1. trigonal NiMn2O8 [P-3], parallel spins: LDA+U (remark: doubtful: the cell isn't fully relaxed) volume 12.1 Å³ per atom
2. tetragonal ordered AuCd0.5Zn0.5 [P4/mmm], relaxed from Cmmm: MS1 density of states within about 0.2 eV of the Fermi level 0.226 states/eV per atom
3. Ga2Te5 [Cmc21], +0.8% uniaxial strain along [100]: evGW@r2SCAN calculated band gap 1.49 eV [lab value: Ga2Te5 (I4/m): smallest direct gap = 1.36 eV (film, optical absorption corrected for scattering)]
4. cubic GaCdIr2 [Fm-3m]: PET-MAD-S 1.6 (machine-learned potential) (remark: without LO-TO splitting) highest zone-center phonon frequency 207 cm⁻¹
5. orthorhombic Ni3Ti3Ge2Si [Imm2]: SevenNet-l3i5 (machine-learned potential) shear modulus (Hill average) 52.38 GPa, Young's modulus (Hill average) 142.9 GPa, Poisson's ratio (Hill average) 0.364, longitudinal speed of sound in a polycrystal 6.282 km/s, transverse speed of sound in a polycrystal 2.904 km/s, elastic Debye temperature 398.1 K
6. Sr2RhFeSn2 [P-4m2]: PBEsol+SOC (remark: not the ground state) calculated band gap 0.00 eV
7. tetragonal NiAg9Ta2 [P4/mmm], keeping the Ta2Pt9Ni lattice: GGA-PBEsol (remark: doubtful) largest spin moment on one atom 0.499 μB
8. triclinic PdCo3Fe [P-1], P-1-type order, 62% pairs of dissimilar atoms: HSE06 hybrid DFT density of states within about 0.4 eV of the Fermi level 0.307 states/eV per atom, spin polarisation near the Fermi level -34.17 %, largest spin moment on one atom 3.296 μB
9. triclinic C15H10O2 [P-1], P = 3 GPa: r2SCAN0 calculated smallest direct gap 2.950 eV
10. Zr2FeIr2CoGa2 [P-4m2]: HSE06 hybrid DFT volume 15.0 Å³ per atom
11. orthorhombic Sn2AgSe3 [Immm], biaxial ε∥ = +2%, (001) plane: GGA-PBEsol density of states within about 0.2 eV of the Fermi level 0.360 states/eV per atom, energy relative to the unstrained cell 5.498 meV/atom, mean in-plane stress, positive in tension 1.907 GPa
12. RbCrSe2 [R-3m], spins up-down-up-down: HSE06 hybrid DFT largest spin moment on one atom 3.099 μB
13. Cs2SnBrCl3I2 [Cm]: DFT-LDA (remark: doubtful: it includes the strain energy of another functional's geometry) formation energy -1.61 eV per atom
14. rhombohedral TaLaBa2O6 [R-3], under uniaxial strain of -0.75% in the [1-100] direction: GW (G0W0 from PBE) (remark: doubtful: the cells may differ in a second way, such as a distortion that only some of them made, so their differences needn't come from the stated change) calculated band gap 4.97 eV
15. TiW2Mo4Al [R-3m], R-3m order with 100% unlike pairs: r2SCAN meta-GGA density of states within about 0.4 eV of the Fermi level 0.768 states/eV per atom
16. monoclinic Ga4S4SeTe [C2/m], P = 3 GPa: MS1 density of states within about 0.2 eV of the Fermi level 0.387 states/eV per atom
17. orthorhombic GaSrF5 [Immm]: HSE06 hybrid DFT calculated band gap 8.16 eV
18. cubic Cu7W [Fm-3m]: mBEEF formation energy 0.35 eV per atom
19. trüstedtite (trinickel tetraselenide), biaxial ε∥ = +1%, (001) plane: GGA-PBEsol density of states within about 0.4 eV of the Fermi level 0.635 states/eV per atom, energy relative to the unstrained cell 1.729 meV/atom, mean in-plane stress, positive in tension 1.538 GPa
20. monoclinic Cd4SeSPo2 [C2]: r2SCAN meta-GGA volume 32.2 Å³ per atom
21. triclinic C26H12S8 [P-1]: rVV10 (remark: doubtful: the cell may not be fully relaxed) hole mass (harmonic mean over directions) 1.130 m_e
22. rhombohedral Ga4HgP4Te [R3m]: GGA-PBEsol density of states within about 0.2 eV of the Fermi level 0.081 states/eV per atom
23. cubic RhFe4Nb [F-43m], moments aligned ↑↑↓↓: SCAN+rVV10 density of states within about 0.2 eV of the Fermi level 1.286 states/eV per atom, largest spin moment on one atom 2.254 μB
24. Sb4N6S [Pnnm]: HSE06 hybrid DFT formation energy 0.97 eV per atom